Calculated properties

When Ti (P63/mmc) is measured, the volume is 17.64 Å³/atom (diffraction). Calculations on titanium (P6/mmm) with PBEsol yield a mean atomic volume of 16.5 Å^3/atom.
Calculations on SnIn$_4$Pd$_3$ (P4mm) with rev-vdW-DF2 (remark: doubtful) yield a DOS near E$_F$ (about ±0.2 eV) of 0.395 states/eV per atom.
With WC, we obtain for Al$_5$Mo (P6$_3$22) a DOS near E$_F$ (about ±0.4 eV) of 0.196 states/eV per atom.
With PBEsol, we obtain for YSc$_5$N$_6$ (C2/m) a mean atomic volume of 11.7 Å^3/atom.
With r²SCAN, we obtain for NbV$_2$CN$_2$ (Pm) a V-site bond distance averaged over the first neighbor shell of 2.018 Å.
Calculations on a free-standing 2D crystal of germanium selenide (under an in-plane biaxial strain of -2%) with PBEsol yield an EA of 3.38 eV.
With MACE-MPA-0 (machine-learned potential), we obtain for Ca$_3$GeS (Pnma) a K$_0$ of 40 GPa.
Calculations on SnGeO$_4$ (P$\bar{4}$2$_1$m) with PBEsol (remark: doubtful) yield a mean high-frequency relative permittivity of 4.622 and a directionally averaged long-wavelength refractive index of 2.150.
Calculations on MoPt2-type Pt$_2$V (-1.2% equibiaxial strain in (100)) with LAK yield a DOS near E$_F$ (about ±0.2 eV) of 0.640 states/eV per atom and an average band velocity magnitude at E$_F$ of 4.879 10⁵ m/s.
Calculations on WMo2VS8 (P3m1) with r²SCAN (remark: doubtful: it includes the strain energy of another functional's geometry) yield an enthalpy of formation of -0.99 eV per atom.
With HSEsol, we obtain for cubic cesium lead bromide (pressurized to 2 GPa) a calculated minimum direct energy gap of 1.878 eV.
With MACE-MPA-0 (machine-learned potential), we obtain for scandium niobate (P$\bar{4}$m2) (pressurized to 4 GPa) (remark: without LO-TO splitting) an ω$_{max}$(Γ) of 633 cm-1.
Calculations on AlGaNAs (P3m1) (-0.8% equibiaxial strain in (0001)) with PET-MAD-S 1.6 (machine-learned potential) yield an energy difference ΔE with respect to the unstrained lattice of 1.222 meV/atom and a mean in-plane stress σ$_∥$ (positive = tensile) of -1.532 GPa.
As measured, BaRuO3 (9-layer polytype, R-3m) at ambient pressure has a highest zone-centre phonon of 625 cm⁻¹ (single crystal, 300 K, Raman scattering). Calculations on cubic perovskite barium ruthenate (pressurized to 4 GPa) with r²SCAN (remark: doubtful; without LO-TO splitting) yield an ω$_{max}$(Γ) of 505 cm-1.
Calculations on Mo$_3$N$_2$ (R$\bar{3}$m) with PBE yield a mean atomic volume of 11.4 Å^3/atom.
Calculations on PbLaScO4 (I4mm) with PBE yield a calculated minimum direct energy gap of 2.117 eV.